## Ga₂AlP₂As (Cm)
PBEsol results
remark: without LO-TO splitting
top optical phonon: 429 cm-1

## CuAu-ordered Ga₀.₅Al₀.₅N (P4̄m2)
PBEsol results
remark: without LO-TO splitting
top optical phonon: 688 cm-1

## tetragonal PdO (P4₂/mmc), 5 GPa
RPBE results
remark: without LO-TO splitting
top optical phonon: 571 cm-1
measured: PdO (P42/mmc) at ambient pressure: highest zone-centre phonon = 651 cm⁻¹ (single crystal, polarized Raman scattering)

## ordered Cd₀.₅Zn₀.₅S (P4̄m2), (001) biaxial strain, ε = +1.2%
PET-OMAD-S+D3(BJ) (machine-learned potential) results
remark: without LO-TO splitting
top optical phonon: 311 cm-1

## CsSnP (P4/nmm)
MACE-MPA-0 (machine-learned potential) results
remark: without LO-TO splitting
top optical phonon: 410 cm-1

## ZnO, +2.25% axial strain along [0001] at fixed cross-section
MACE-MPA-0 (machine-learned potential) results
remark: without LO-TO splitting
top optical phonon: 488 cm-1
measured: unstrained ZnO (P63mc): highest zone-centre phonon = 551.7 cm⁻¹ (single crystal, 10 K, inelastic neutron scattering)

## Ta₃Sb (Pm3̄n)
PET-OMAD-S (machine-learned potential) results
remark: without LO-TO splitting
top optical phonon: 219 cm-1

## rhombohedral perovskite LaAlO₃, (0001) biaxial strain, ε = +1%
PBEsol results
remark: without LO-TO splitting
top optical phonon: 734 cm-1

## alpha-Ti (P63/mmc), -0.8% biaxial strain in the (0001) plane
PBEsol results
remark: without LO-TO splitting
top optical phonon: 191 cm-1

## Nb₂WCN₂ (P3m1)
r2SCAN results
remark: without LO-TO splitting
top optical phonon: 710 cm-1

## B2 RuAl, strained +3% in shear between [110] and [001]
PBEsol results
remark: without LO-TO splitting
top optical phonon: 343 cm-1

## KO₃Br (R3m), 3 GPa
PBEsol results
remark: without LO-TO splitting
top optical phonon: 765 cm-1

## Ge, 1.5 GPa
PET-OMAD-S (machine-learned potential) results
remark: without LO-TO splitting
top optical phonon: 291 cm-1
measured: Ge (diamond cubic, Fd-3m) at ambient pressure: highest zone-centre phonon = 300.5 cm⁻¹ (300 K, micro-Raman spectroscopy)

## GaBNP (P3m1)
PBEsol results
remark: without LO-TO splitting
top optical phonon: 884 cm-1

## hexagonal VB₂, 15 GPa
PBE results
remark: without LO-TO splitting
top optical phonon: 978 cm-1

## hcp Hf (P63/mmc), +6.75% shear strain between [1-100] and [11-20]
r2SCAN results
remark: without LO-TO splitting
top optical phonon: 91 cm-1

## α-MoB2 (P6/mmm)
LDA results
remark: without LO-TO splitting
top optical phonon: 857 cm-1

## Ba2AsCl (R-3m)
PBEsol results
remark: without LO-TO splitting
top optical phonon: 150 cm-1

## AlTaCN (P3m1)
PBEsol results
remark: without LO-TO splitting
top optical phonon: 730 cm-1

## B2 ZrRu
RPBE results
remark: without LO-TO splitting
top optical phonon: 176 cm-1

## CaMg₂As₂ (P3̄m1)
PBEsol results
remark: without LO-TO splitting
top optical phonon: 278 cm-1

## vacancy-ordered double perovskite Cs₂TeI₆, 0.5 GPa
r2SCAN results
remark: without LO-TO splitting
top optical phonon: 160 cm-1

## TiTaAl2 (I4/mmm)
PBEsol results
remark: without LO-TO splitting
top optical phonon: 321 cm-1

## MoTiGe₂Si₂ (F222)
r2SCAN results
remark: without LO-TO splitting
top optical phonon: 375 cm-1

## HfTaN₂ (P6̄m2)
r2SCAN results
remark: without LO-TO splitting
top optical phonon: 657 cm-1

## WC-type ZrTe
PET-OMAD-S (machine-learned potential) results
remark: without LO-TO splitting
top optical phonon: 210 cm-1

## calcite-type MgCO₃, (0001) biaxial strain, ε = +1%
PBEsol results
remark: without LO-TO splitting
top optical phonon: 1439 cm-1
measured: unstrained MgCO3 (R-3c): highest zone-centre phonon = 1446 cm⁻¹ (single crystal, Raman)

## Cu3Au-type Pt₃Sn, 12 GPa
PBEsol results
remark: without LO-TO splitting
top optical phonon: 199 cm-1

## WMoC (P3m1), cell parameters taken from HfMoC
PET-OMat-S (machine-learned potential) results
remark: without LO-TO splitting
top optical phonon: 549 cm-1

## GaScIn2N4 (R-3m)
PET-OMAD-S (machine-learned potential) results
remark: without LO-TO splitting
top optical phonon: 601 cm-1

## rock-salt ZrC, (001) biaxial strain, ε = -1.5%
PBEsol results
remark: without LO-TO splitting
top optical phonon: 485 cm-1
measured: unstrained ZrC (Fm-3m): zone-centre TO phonon = 13 THz (zone-centre optical mode, TO and LO not distinguished)

## ordered GaP₀.₅Sb₀.₅ (I4̄2d)
PBEsol results
remark: without LO-TO splitting
top optical phonon: 353 cm-1